GGA-PBEsol gives Ge2CTe6 (C222) a volume of 38 Å³ per atom.
GGA-PBEsol gives Sc3BAl2N6 (Amm2) a volume of 11 Å³ per atom.
r²SCAN+SOC predicts that an ultrathin sheet of zirconium sulfide (ZrS$_2$) has a mean in-plane Young's modulus of the sheet of 78.86 N/m.
GGA-PBE predicts that L12 NbRh$_3$ (at 7.5 gigapascals) has a density of states within about 0.2 eV of the Fermi level of 0.570 states/eV per atom and a mean Fermi velocity of 5.230 10⁵ m/s.
MACE-MPA-0 (machine-learned potential) gives ordered VSe$_{0.5}$Te$_{1.5}$ (P3m1, trigonal) (remark: doubtful: it includes the strain energy of another functional's geometry) an energy of formation of -0.4 eV per atom.
PBEsol+D3(BJ) gives cadmium tin fluoride (CdSnF$_6$) (R$\bar{3}$, rhombohedral) (+1.5% (0001) biaxial strain) a calculated smallest direct gap of 3.750 eV.
r2SCAN meta-GGA gives the Tb-Cu-In compound TbCuIn (P$\bar{6}$2m, hexagonal) (-2.25% (0001) biaxial strain) a net moment of 2.2 μB per atom.
GGA-PBE predicts that TaSbS$_5$ (I4mm, tetragonal) has a volume of 35 Å³ per atom.
GGA-PBEsol predicts that the Fe-Ni compound Fe$_3$Ni$_2$ (P4/mmm, tetragonal) (-1% (001) biaxial strain) has a net moment of 1.7 μB per atom. In experiments on unstrained Fe0.6Ni0.4 (alloy, Fm-3m), the saturation moment per atom is 1.8 μB (experimental value quoted from Swartzendruber et al.).
PBE+D3(BJ) gives GeSSe (P3m1) an elastic constant C33 of 33.25 GPa and an elastic constant C44 of 10.89 GPa.
r²SCAN+rVV10 gives barium strontium titanium oxide (BaSrTi$_2$O$_6$) (P4mm, tetragonal) an energy of formation of -3.6 eV per atom.
r2SCAN meta-GGA gives Sc2InAlN4 (P2/m) a calculated band gap of 1.8 eV.